TiO2-II, ε_[001] = -1.5%, uniaxial | SevenNet-l3i5+D3(BJ) (machine-learned potential) | average volume per atom: 10.3 Å3/atom [experiment: unstrained TiO2 (P42/mnm): volume = 10.39 Å³/atom (300 K, diffraction)]
NbTaC2 (P-6), pressure: 4 GPa | PET-MAD-S 1.6 (machine-learned potential) | average volume per atom: 12.0 Å3/atom
ZrSeTe (P3m1) | DFT (LDA) | density of states within about 0.2 eV of the Fermi energy: 0.268 states/eV per atom | average electron speed at the Fermi level: 4.258 10⁵ m/s | Voigt–Reuss–Hill shear modulus: 25.68 GPa | Hill-averaged Young's modulus: 62.58 GPa | elastic tensor component C11: 92.70 GPa | elastic tensor component C12: 20.41 GPa
Cs3LuBr6 (Fm-3m) | MS2 (remark: doubtful: it includes the strain energy of another functional's geometry) | formation enthalpy: -1.98 eV/atom
SnCoLa2O6 (Fm-3m) | DFT-PBEsol | magnetic moment per atom: 0.29 μB per atom
WReO6 (Pmma) | DFT-PBEsol | distance from tungsten to the furthest atom in its first coordination sphere: 1.913 Å
Bi4AgNd2Li (P-4m2) | rSCAN | magnetic moment per atom: 0.82 μB per atom
Sn2GeSi3N8 (Pm), -3% biaxial strain parallel to (001) | MACE-MPA-0 (machine-learned potential) | average volume per atom: 12.3 Å3/atom
rock-salt CsCl, +2% biaxial strain parallel to (001) | PET-OMAD-S (machine-learned potential) | average volume per atom: 42.3 Å3/atom [experiment: unstrained CsCl (Fm-3m): volume = 43.24 Å³/atom (diffraction)]
FeSi-type RuSi (P2_13), -1.5% biaxial strain parallel to (001) | DFT-r2SCAN | average volume per atom: 12.8 Å3/atom
NiNaO2 (P2_1/c), +3% biaxial strain parallel to (001) | AM05 | maximum atom-resolved spin moment: 0.700 Bohr magnetons [experiment: unstrained NiNaO2 (monoclinic Jahn-Teller distorted layered structure, C2/m): ordered moment = 1 μB (powder, for Ni, neutron diffraction)]
GaIn3P4 (I-43m) | DFT (LDA) | average volume per atom: 19.1 Å3/atom
tetragonal HfO2, -2.4% biaxial strain parallel to (001) | PET-MAD-S 1.6+D3(BJ) (machine-learned potential) | strain energy: 25.28 meV/atom | ⟨σ∥⟩ (tension positive): -15.81 GPa
NaLiNb2O6 (R3) | DFT-PBE | electron effective mass m*: 1.52 m0
PbFCl-type ZrOS | DFT-r2SCAN | average volume per atom: 13.8 Å3/atom [experiment: ZrOS (P213): volume = 15.40 Å³/atom (diffraction)]
Cu2Na (Fd-3m) | DFT-PBEsol | formation enthalpy: 0.15 eV/atom
Cu4WTi (F-43m) | EAM (force field) (remark: without LO-TO splitting) | highest optical phonon frequency at Γ: 386 cm-1
8H-ZnS, -2% biaxial strain parallel to (0001) | Stillinger-Weber (force field) | average volume per atom: 19.4 Å3/atom [experiment: unstrained ZnS (8-layer polytype, P63mc): volume = 19.71 Å³/atom (diffraction)]
PbTiBa2O6 (P4/mmm) | MACE-MPA-0 (machine-learned potential) | bulk modulus B: 123 GPa
ZrSnCa2O6 (Fm-3m), in the unit cell of Pb2SnZrO6 | HSE06@PBE | calculated band gap: 5.13 eV
MnP-type NiGe, ε_[100] = +1.6%, uniaxial | DFT-PBEsol | cell length a: 5.406 Å | lattice parameter b: 3.409 Å | c-axis lattice parameter: 5.719 Å | calculated density: 8.276 g cm⁻³ | average nearest-neighbor distance ⟨dNN⟩: 2.329 Å | shortest Ge–neighbor distance in the first coordination shell: 2.329 Å [experiment: NiGe (Pnma): a = 5.381, b = 3.428, c = 5.811 Å (on the paper's own axes)]
CdAu4Cs2S4 (Ibam) | DFT-PBE | calculated smallest direct gap: 2.145 eV
Zr2W3N5 (R-3m), at 20 GPa | DFT (LDA) | density of states within about 0.2 eV of the Fermi energy: 0.407 states/eV per atom
GaInN2 (R3m) | DFT-PBEsol | lowest optical phonon frequency at Γ (imaginary shown as negative): 102.5 cm-1